| Formula | Space group | measured | Theory | Remark | Formation energy from the elements [eV/atom] |
|---|---|---|---|---|---|
| trigonal V₂HfN₃ | P3̄m1 | - | GGA-PBEsol | - | -1.33 |
| trigonal GaB₂N₂P | P3m1 | - | GGA-PBE | - | -0.35 |
| tetragonal MoBaO₄ | - | formation enthalpy = -1550 kJ/mol (scheelite, tetragonal, powder, 298.15 K, solution calorimetry) | LDA | - | -2.83 |
| VCd3 | I4/mmm | - | GGA-PBEsol | - | 0.30 |
| tetragonal CuRuTa₂ | I4/mmm | - | AM05 | - | -0.05 |
| hexagonal AuLaGe | P6₃mc | - | GGA-PBEsol | - | -0.90 |
| hexagonal Pt₅Ca | P6/mmm | - | WC | - | -0.50 |
| KO3Br | R3m | formation enthalpy = -360.2 kJ/mol (298 K) | MACE-MPA-0+D3(BJ) (machine-learned potential) | - | -0.95 |
| trigonal VNbSi | P3m1 | - | SCAN | - | 0.04 |
| tetragonal InScN₂ | P4/mmm | - | LDA | - | -1.14 |
| Sc4AsP3 | Pm-3m | - | LDA | - | -1.59 |
| GaAlSb2 | I-42d | - | LDA | doubtful: it includes the strain energy of another functional's geometry | -0.13 |
| rhombohedral SrCAs₂ | R3̄m | - | PET-OMat-S (machine-learned potential) | - | 0.15 |
| Pt2Ge3 | P-3m1 | - | GGA-PBEsol | - | -0.25 |
| trigonal AlIn₂P₂As | P3m1 | - | GGA-PBE | - | -0.33 |
| trigonal TiHf₂C₃ | P3̄m1 | - | GGA-PBEsol | - | -0.94 |
| trigonal GaInScN₃ | P3m1 | - | GGA-PBE | doubtful: it includes the strain energy of another functional's geometry | -0.47 |
| hexagonal TaVCO | P6̄m2 | - | r²SCAN | - | -0.95 |
| TaMoN2 | P63/mmc | - | r2SCAN+SOC | - | -0.89 |
| rhombohedral HfGeN₂ | R3m | - | PET-OMat-S (machine-learned potential) | doubtful: it relaxed to a cell whose proportions differ from the given one's by over 8% | -0.51 |
| tetragonal RbS₂ | I4/mmm | - | GGA-PBEsol | - | -0.54 |
| tetragonal NbMoHf₂N₄ | I4̄m2 | - | r²SCAN | - | -1.28 |
| α-GeTe | R3m | formation enthalpy = -7.8 kcal/mol, or -0.169 eV/atom (298 K) | SCAN | - | -0.05 |
| NbWMo2 | Fm-3m | - | PET-MAD-S 1.6 (machine-learned potential) | - | -0.09 |
| CrB-type CaSi | - | formation enthalpy = -99.2 kJ/mol, or -0.514 eV per atom (give or take 0.023, at 298 K, from vapour pressures by Knudsen effusion) | RPBE | - | -0.55 |
| tetragonal WGeSi | I4mm | - | MACE-MPA-0 (machine-learned potential) | - | -0.13 |
| orthorhombic Al₆NbTa | Cmmm | - | vdW-DF-cx | - | -0.36 |
| trigonal NiCuRu₂ | P3m1 | - | MACE-MPA-0 (machine-learned potential) | - | 0.14 |
| cubic Sn₃Au | Pm3̄m | - | GGA-PBEsol | - | 0.00 |
| HT-CoLiO₂ | - | formation enthalpy = -679.6 kJ/mol, or -1.761 eV/atom (powder, 300 K) | GGA-PBEsol | - | -1.58 |
| tetragonal AlNb | I4₁/amd | - | GGA-PBEsol | - | -0.24 |
| trigonal GaBPSb | P3m1 | - | MACE-MPA-0+D3(BJ) (machine-learned potential) | - | 0.00 |